Calculated properties

AgMgBa (Pnma), (001) slab, 4.5 Å thick film | r²SCAN+SOC | vacuum work function: 2.1 eV
Ag3AuSc2 (P4mm), substitutional indium impurity at the gold site (InAu), 1 out of 4 | LDA | average DOS within approximately ±0.4 eV of the Fermi level: 0.366 states/eV per atom
AlGaPd6Ba2 (R-3), (11-20) slab, 6.6 Å thick film | PBEsol | average DOS within approximately ±0.2 eV of the Fermi level: 0.473 states/eV per atom
HgSnAs2 (I-42d), neutral He interstitial, 32-atom cell | PBEsol | calculated occupied-unoccupied gap: 0.023 eV
Ca2Zn2In (P4/mbm), Ag substituting for In, 1 in 6 | r²SCAN+SOC | average DOS within approximately ±0.4 eV of the Fermi level: 0.556 states/eV per atom
Y4Rh3Pt (P4/mmm), neutral Rh vacancy (site 2 of 3), 32-atom cell, from the pure elements | r2SCAN | energy of formation: 1.3 eV
Ba2ScSnO6 (Fm-3m), neutral Sn interstitial, 30-atom cell, from the pure elements | r²SCAN+SOC (remark: doubtful: it includes the strain energy of another functional's geometry) | energy of formation: 0.9 eV
AlPd5Pt2 (Pbam), neutral nitrogen interstitial defect (N_i), 32-atom cell, chemical potentials of the pure elements | PET-OMat-S (machine-learned potential) | energy of formation: 1.7 eV
Ga2Ru3La5 (I2_13), substitutional germanium impurity at the gallium site (GeGa), 1 out of 8 | HSE06 | energy of substitution: -0.3 eV
Pt2SrB (P3_212), substitutional chlorine impurity at the boron site (ClB), 1 out of 9 | mTASK | average DOS within approximately ±0.4 eV of the Fermi level: 0.270 states/eV per atom
Ag8Rh (I4/mmm) | HSE06 | atomic volume: 17 Å³/atom
As2S3 (C2) | RPA@r²SCAN (remark: doubtful: it includes the strain energy of another functional's geometry) | enthalpy of formation: -0.2 eV atom⁻¹ [measured: As2S3 (P21/c): formation enthalpy -92 kJ/mol, or -0.19 eV per atom (with the value derived for the crystal, at 298 K, by fluorine combustion calorimetry)]